DFT results

Task: estimate the rVV10 result for rock-salt ClRb in No. 225.
Answer: longitudinal acoustic velocity (vL) 3.29 km s⁻¹, transverse sound velocity vt 1.76 km s⁻¹ and Debye temp. 166 K
Measurements on ClRb (Fm-3m) find a longitudinal speed of sound of 3.074 km/s (rock salt, 298 K, Hill average of single-crystal elastic constants, ultrasonic pulse), a transverse speed of sound of 1.643 km/s (rock salt, 295 K, Hill average from single-crystal stiffnesses, ultrasonic pulse) and a Debye temperature of 165 K (calorimetric, limit T to 0 K).

Task: estimate the HSE06 result for B2 AlRu in No. 221.
Answer: single-crystal elastic constant C33 359 GPa, single-crystal elastic constant C44 128 GPa and single-crystal elastic constant C66 128 GPa

Q: What does r2SCANh give for K2Mg(CO3)2 in R-3m?
A: The isotropic modulus of rigidity is 28.3 GPa, the polycrystalline Young's modulus E is 74.1 GPa, the Poisson's ratio (polycrystalline average) is 0.309, the single-crystal elastic constant C11 is 182 GPa, the single-crystal elastic constant C12 is 55.8 GPa and the single-crystal elastic constant C13 is 31.8 GPa.

Task: estimate the SCAN result for cubic HoPt₃ in No. 221.
Answer: cell parameter a 4.041 Å
Experimentally, it has a = 4.064 Å (diffraction).

Task: estimate the revPBE result for orthorhombic In₂MgS₄ in No. 74.
Answer: V/N 23.4 Å³ per atom
When In2MgS4 (Fd-3m) is measured, the volume is 21.80 Å³/atom (diffraction).

Q: What does HSEsol give for C15 GdIr₂?
A: The ΔHf is -0.82 eV atom⁻¹.
When GdIr2 (Fd-3m) is measured, the formation enthalpy is -210 kJ/mol (powder, direct synthesis calorimetry).

Q: What does revPBE give for cubic Laves phase GdRh₂?
A: The cell parameter a is 7.616 Å.
Measurements on it find a = 7.514 Å (MgCu2 type, Gd-rich sample).

Task: estimate the RPBE result for orthorhombic BCMo₂ in No. 63.
Answer: isotropic modulus of rigidity 181 GPa, polycrystalline Young's modulus E 454 GPa, Poisson's ratio (polycrystalline average) 0.252, single-crystal elastic constant C11 508 GPa, single-crystal elastic constant C12 196 GPa and single-crystal elastic constant C13 204 GPa
Experiment gives it a Young's modulus of 460 GPa (orthorhombic).

Q: What does PBE+D3 give for infinite-layer LaNiO₂?
A: The isotropic modulus of rigidity is 68.3 GPa, the polycrystalline Young's modulus E is 179 GPa, the Poisson's ratio (polycrystalline average) is 0.308, the single-crystal elastic constant C11 is 305 GPa, the single-crystal elastic constant C12 is 130 GPa and the single-crystal elastic constant C13 is 75.2 GPa.

Task: estimate the HSE06 result for beta-Mg₂Si.
Answer: frequency of the q = 0 transverse optical mode 282 cm⁻¹
Measurements on it find a zone-centre TO phonon of 278 cm⁻¹ (infrared absorption maximum).

Q: What does vdW-DF-cx give for C15 LaPt2 in Fd-3m?
A: The V/N is 19.5 Å³ per atom.
When LaPt2 (Fd-3m) is measured, the volume is 19.43 Å³/atom (diffraction).

Task: estimate the rev-vdW-DF2 result for ZnAs2 in P21/c.
Answer: ΔHf -0.13 eV atom⁻¹
Experiment gives it a formation enthalpy of -73.61 kJ/mol (emf of a molten-salt cell).

Task: estimate the rev-vdW-DF2 result for antifluorite Rb₂S in No. 225.
Answer: ΔHf -1.09 eV atom⁻¹
When Rb2S (Fm-3m) is measured, the formation enthalpy is -361 kJ/mol (298 K).

Q: What does HSEsol give for orthorhombic BrCuSe₃ in No. 53?
A: The computed bandgap is 1.99 eV.
In the lab, BrCuSe3 (phase not stated) shows an optical gap of 2.0 eV (single crystal, 298 K, approximate value, spectral reflectance).

Q: What does HSE06 give for orthorhombic Ba₃Cs₂O₁₄P₄ in No. 19 (r2SCAN-optimized structure)?
A: The computed bandgap is 6.59 eV.

Q: What does r2SCANh give for B1 FRb?
A: The cell parameter a is 5.624 Å.
Measurements on it find a = 5.64 Å (298 K).